Simulation summary

1. tetratitanium heptaoxide (Ti<sub>4</sub>O<sub>7</sub>) in P1: r²SCAN+U maximum phonon wavenumber 823 1/cm, frequency of the highest longitudinal optical (LO) mode at the Γ point 823 1/cm, average phonon frequency 378 1/cm, Debye temperature from the first moment of the phonon density of states 724 K, maximum phonon gap 0 1/cm, vibrational energy at 0 K 70.2 meV per atom
2. Rb<sub>3</sub>GdI<sub>4</sub>Br<sub>2</sub> in C2: r²SCAN+rVV10 maximum phonon wavenumber 166 1/cm, frequency of the highest longitudinal optical (LO) mode at the Γ point 166 1/cm
3. YGaTeO6 in P-31c: r²SCAN maximum phonon wavenumber 752 1/cm, frequency of the highest longitudinal optical (LO) mode at the Γ point 752 1/cm, average phonon frequency 388 1/cm, Debye temperature from the first moment of the phonon density of states 745 K, maximum phonon gap 9 1/cm, vibrational energy at 0 K 72.2 meV per atom
4. Na<sub>4</sub>ScSbO<sub>6</sub> in C2: r²SCAN maximum phonon wavenumber 649 1/cm, frequency of the highest longitudinal optical (LO) mode at the Γ point 649 1/cm, average phonon frequency 329 1/cm, Debye temperature from the first moment of the phonon density of states 632 K, maximum phonon gap 0 1/cm, vibrational energy at 0 K 61.3 meV per atom
5. Sc2Te3 in Immm: r²SCAN+rVV10 (remark: may be too low, without LO-TO splitting) maximum phonon wavenumber 260 1/cm
6. Rb<sub>2</sub>KCrF<sub>6</sub> in I4/m: r²SCAN+U maximum phonon wavenumber 596 1/cm, frequency of the highest longitudinal optical (LO) mode at the Γ point 593 1/cm, average phonon frequency 223 1/cm, Debye temperature from the first moment of the phonon density of states 428 K, maximum phonon gap 104 1/cm, vibrational energy at 0 K 41.4 meV per atom
7. Y3Ag3TeS8 in R-3m: r²SCAN maximum phonon wavenumber 306 1/cm, frequency of the highest longitudinal optical (LO) mode at the Γ point 304 1/cm, average phonon frequency 156 1/cm, Debye temperature from the first moment of the phonon density of states 300 K, maximum phonon gap 0 1/cm, vibrational energy at 0 K 29.0 meV per atom
8. Sr2RuO5 in Pnma: r²SCAN (remark: has imaginary modes; may be too low, without LO-TO splitting) maximum phonon wavenumber 749 1/cm
9. CrSBr in Pmmn: r²SCAN+rVV10 maximum phonon wavenumber 369 1/cm, average phonon frequency 212 1/cm, Debye temperature from the first moment of the phonon density of states 407 K, maximum phonon gap 28 1/cm, vibrational energy at 0 K 39.5 meV per atom, constant-volume specific heat (Cv, 298 K) 0.412 kJ/(kg K) [observed: Debye temperature = 245 K (single crystal, calorimetric, T^3 term of specific heat)]
10. Au<sub>2</sub>(SeO<sub>3</sub>)<sub>2</sub>(SeO<sub>4</sub>) in Cmc2<sub>1</sub>: r²SCAN+rVV10 maximum phonon wavenumber 969 1/cm, frequency of the highest longitudinal optical (LO) mode at the Γ point 969 1/cm, average phonon frequency 379 1/cm, Debye temperature from the first moment of the phonon density of states 727 K, maximum phonon gap 49 1/cm, vibrational energy at 0 K 70.5 meV per atom
11. ZnSnAsP in Cc: r²SCAN maximum phonon wavenumber 344 1/cm, frequency of the highest longitudinal optical (LO) mode at the Γ point 344 1/cm, average phonon frequency 188 1/cm, Debye temperature from the first moment of the phonon density of states 361 K, maximum phonon gap 66 1/cm, vibrational energy at 0 K 35.0 meV per atom
12. Zn2Fe3CrO8 in R-3m: r²SCAN+U maximum phonon wavenumber 670 1/cm, average phonon frequency 363 1/cm, Debye temperature from the first moment of the phonon density of states 695 K, maximum phonon gap 0 1/cm, vibrational energy at 0 K 67.4 meV per atom, constant-volume specific heat (Cv, 298 K) 0.557 kJ/(kg K)
13. ZnCoCr4O8 in F-43m: r²SCAN+U maximum phonon wavenumber 703 1/cm, frequency of the highest longitudinal optical (LO) mode at the Γ point 689 1/cm, average phonon frequency 404 1/cm, Debye temperature from the first moment of the phonon density of states 775 K, maximum phonon gap 15 1/cm, vibrational energy at 0 K 75.2 meV per atom
14. Cu<sub>2</sub>FeGeS<sub>4</sub> in I-42m: r²SCAN maximum phonon wavenumber 381 1/cm, frequency of the highest longitudinal optical (LO) mode at the Γ point 371 1/cm, average phonon frequency 214 1/cm, Debye temperature from the first moment of the phonon density of states 411 K, maximum phonon gap 66 1/cm, vibrational energy at 0 K 39.8 meV per atom
15. BaMoO4 in I41/amd: r²SCAN maximum phonon wavenumber 928 1/cm, frequency of the highest longitudinal optical (LO) mode at the Γ point 926 1/cm, average phonon frequency 338 1/cm, Debye temperature from the first moment of the phonon density of states 648 K, maximum phonon gap 417 1/cm, vibrational energy at 0 K 62.9 meV per atom [observed: BaMoO4 (I41/a): Debye temperature = 295 K (calorimetric, relaxation calorimetry at very low temperatures)]
16. ErBi<sub>2</sub>O<sub>4</sub>Cl in P4/mmm: r²SCAN maximum phonon wavenumber 600 1/cm, average phonon frequency 261 1/cm, Debye temperature from the first moment of the phonon density of states 501 K, maximum phonon gap 0 1/cm, vibrational energy at 0 K 48.6 meV per atom, constant-volume specific heat (Cv, 298 K) 0.247 kJ/(kg K)
17. MgZnTe<sub>2</sub> in Cm: r²SCAN+rVV10 maximum phonon wavenumber 301 1/cm, frequency of the highest longitudinal optical (LO) mode at the Γ point 301 1/cm, average phonon frequency 144 1/cm, Debye temperature from the first moment of the phonon density of states 276 K, maximum phonon gap 55 1/cm, vibrational energy at 0 K 26.7 meV per atom
18. MnIr<sub>3</sub> in Pm-3m: r²SCAN maximum phonon wavenumber 249 1/cm, average phonon frequency 151 1/cm, Debye temperature from the first moment of the phonon density of states 290 K, maximum phonon gap 0 1/cm, vibrational energy at 0 K 28.1 meV per atom, constant-volume specific heat (Cv, 298 K) 0.150 kJ/(kg K)
19. Ca<sub>3</sub>YTi<sub>4</sub>O<sub>12</sub> in Pm: r²SCAN+U (remark: may be too low, without LO-TO splitting) maximum phonon wavenumber 697 1/cm
20. Al(OH)2At·2H2O in C2/c: r²SCAN+rVV10 maximum phonon wavenumber 3741 1/cm, frequency of the highest longitudinal optical (LO) mode at the Γ point 3741 1/cm, average phonon frequency 996 1/cm, Debye temperature from the first moment of the phonon density of states 1911 K, maximum phonon gap 1732 1/cm, vibrational energy at 0 K 185.3 meV per atom
21. Ir<sub>5</sub>B<sub>4</sub> in P6<sub>3</sub>/mmc: r²SCAN maximum phonon wavenumber 633 1/cm, average phonon frequency 280 1/cm, Debye temperature from the first moment of the phonon density of states 537 K, maximum phonon gap 16 1/cm, vibrational energy at 0 K 52.1 meV per atom, constant-volume specific heat (Cv, 298 K) 0.186 kJ/(kg K)
22. SrWN<sub>3</sub> in C2/m: r²SCAN maximum phonon wavenumber 998 1/cm, frequency of the highest longitudinal optical (LO) mode at the Γ point 995 1/cm, average phonon frequency 377 1/cm, Debye temperature from the first moment of the phonon density of states 724 K, maximum phonon gap 111 1/cm, vibrational energy at 0 K 70.1 meV per atom
23. C<sub>4</sub>H<sub>12</sub>Cl<sub>2</sub>FeO<sub>4</sub> in P2<sub>1</sub>/c: r²SCAN+rVV10 maximum phonon wavenumber 3506 1/cm, frequency of the highest longitudinal optical (LO) mode at the Γ point 3506 1/cm, average phonon frequency 1130 1/cm, Debye temperature from the first moment of the phonon density of states 2168 K, maximum phonon gap 1375 1/cm, vibrational energy at 0 K 210.2 meV per atom
24. α-PbO2-type germanium(IV) oxide: r²SCAN maximum phonon wavenumber 823 1/cm, average phonon frequency 456 1/cm, Debye temperature from the first moment of the phonon density of states 875 K, maximum phonon gap 14 1/cm, vibrational energy at 0 K 84.8 meV per atom, constant-volume specific heat (Cv, 298 K) 0.481 kJ/(kg K) [observed: GeO2 (amorphous): Debye temperature = 307 K (from elastic constants, sound velocities)]
25. Ba<sub>2</sub>ZnAsN in P2<sub>1</sub>/m: r²SCAN+rVV10 maximum phonon wavenumber 604 1/cm, frequency of the highest longitudinal optical (LO) mode at the Γ point 604 1/cm, average phonon frequency 162 1/cm, Debye temperature from the first moment of the phonon density of states 311 K, maximum phonon gap 199 1/cm, vibrational energy at 0 K 30.1 meV per atom
26. K<sub>2</sub>VBr<sub>2</sub>F<sub>4</sub> in Fmmm: r²SCAN+U maximum phonon wavenumber 655 1/cm, frequency of the highest longitudinal optical (LO) mode at the Γ point 655 1/cm, average phonon frequency 203 1/cm, Debye temperature from the first moment of the phonon density of states 390 K, maximum phonon gap 181 1/cm, vibrational energy at 0 K 37.8 meV per atom
27. TaVO<sub>4</sub> in I4<sub>1</sub>md: r²SCAN+U maximum phonon wavenumber 853 1/cm, average phonon frequency 375 1/cm, Debye temperature from the first moment of the phonon density of states 719 K, maximum phonon gap 14 1/cm, vibrational energy at 0 K 69.7 meV per atom, constant-volume specific heat (Cv, 298 K) 0.380 kJ/(kg K)
28. calcium carbonate-IIIb: r²SCAN maximum phonon wavenumber 1631 1/cm, frequency of the highest longitudinal optical (LO) mode at the Γ point 1631 1/cm, average phonon frequency 545 1/cm, Debye temperature from the first moment of the phonon density of states 1045 K, maximum phonon gap 276 1/cm, vibrational energy at 0 K 101.3 meV per atom [observed: CaCO3 (calcite, R-3c): Debye temperature = 494.8 K (single crystal, 298 K, from elastic constants, Hill average from single-crystal elastic constants, ultrasonic pulse)]
29. LaAu<sub>3</sub>F<sub>12</sub> in R-3c: r²SCAN maximum phonon wavenumber 662 1/cm, frequency of the highest longitudinal optical (LO) mode at the Γ point 656 1/cm
30. paralaurionite (lead chloride hydroxide): r²SCAN+rVV10 maximum phonon wavenumber 3727 1/cm, frequency of the highest longitudinal optical (LO) mode at the Γ point 3727 1/cm, average phonon frequency 539 1/cm, Debye temperature from the first moment of the phonon density of states 1033 K, maximum phonon gap 2974 1/cm, vibrational energy at 0 K 100.2 meV per atom
31. thorium oxide sulfide (ThOS) in P4/nmm: r²SCAN maximum phonon wavenumber 581 1/cm, frequency of the highest longitudinal optical (LO) mode at the Γ point 580 1/cm, average phonon frequency 246 1/cm, Debye temperature from the first moment of the phonon density of states 472 K, maximum phonon gap 0 1/cm, vibrational energy at 0 K 45.7 meV per atom
32. Fr<sub>2</sub>NaCmBr<sub>6</sub> in Fm-3m: r²SCAN+rVV10 maximum phonon wavenumber 210 1/cm, frequency of the highest longitudinal optical (LO) mode at the Γ point 207 1/cm, average phonon frequency 82 1/cm, Debye temperature from the first moment of the phonon density of states 157 K, maximum phonon gap 54 1/cm, vibrational energy at 0 K 15.2 meV per atom